Computed values

| compound | space group | case | experiment | theory | remark | result |
|---|---|---|---|---|---|---|
| TiTaIrRu5 | Pmm2 | - | - | DFT (r2SCAN) | - | formation energy -0.31 eV/atom |
| Ta3NbO6 | P-1 | +2.4% uniaxial strain along [100], other dimensions held | - | DFT (r2SCAN) | doubtful | electron effective mass 1.92 m0 |
| CsSnBiBr6 | P312 | - | - | hybrid DFT (HSE06) | - | unit-cell parameter a 7.626 angstrom; length of lattice vector c 8.058 angstrom; calculated density 3.846 g/cm3; average nearest-neighbor distance 2.979 angstrom |
| HfMn3Ga8 | P3m1 | - | - | DFT (r2SCAN) | - | calculated band-gap energy 0.00 eV |
| VCo2Pb | Fm-3m | - | - | DFT-PBEsol | - | Debye temperature ΘD from the average sound velocity 298.3 K |
| Ir6InAl | P4/mmm | - | - | DFT (r2SCAN) | - | density of states N(E) averaged over approximately EF ± 0.2 eV 0.980 states/eV per atom |
| ZnVO3 | R-3 | - | - | DFT (r2SCAN) | - | density of states N(E) averaged over approximately EF ± 0.4 eV 0.389 states/eV per atom; spin polarisation in the vicinity of the Fermi level 95.93 %; largest local spin magnetic moment μ_spin 1.526 Bohr magnetons |
| 2H-TaTe2 | P63/mmc | - | TaTe2 (C2/m): volume 26.32 Å³/atom (diffraction) | HSE06+D3(BJ) | - | volume per atom 24.7 Å³/atom |
| MgHg2ZnTe4 | R3m | R3m ordered phase, 20% dissimilar pairs | - | PBEsol+D3 | doubtful: it includes the strain energy of another functional's geometry | ΔE relative to the R3m ordered structure (40% unlike pairs) -0.213 meV per atom |
| CaCePd2As2 | Pmma | - | - | DFT (r2SCAN) | - | density of states N(E) averaged over approximately EF ± 0.4 eV 0.557 states/eV per atom; spin polarisation in the vicinity of the Fermi level 40.34 %; largest local spin magnetic moment μ_spin 0.747 Bohr magnetons |
| V3Ta2Al | P4/mmm | in the V3W2Al lattice | - | MS2 | - | density of states N(E) averaged over approximately EF ± 0.2 eV 0.939 states/eV per atom |
| CoPd4Al5 | P4/mmm | - | - | DFT (r2SCAN) | - | net magnetization 0.09 Bohr magnetons per atom |
| Au2HgSiSSe3 | Cm | - | - | DFT (r2SCAN) | - | volume per atom 25.4 Å³/atom |
| V7Ga2O6 | C2/m | - | - | DFT (r2SCAN) | doubtful: a missing or small moment may come from starting with too little spin, or none | calculated density 6.223 g/cm3; average nearest-neighbor distance 2.006 angstrom; unit-cell parameter a 17.05 angstrom; cell parameter along the b axis 2.679 angstrom; length of lattice vector c 7.154 angstrom; conventional-cell β 104.8 degrees |
| Ru3Rh4Co | Amm2 | - | - | SevenNet-l3i5 (machine-learned potential) | - | volume per atom 13.7 Å³/atom |
| B4PBiSb2 | Pmm2 | - | - | DFT-PBEsol | - | volume per atom 16.7 Å³/atom |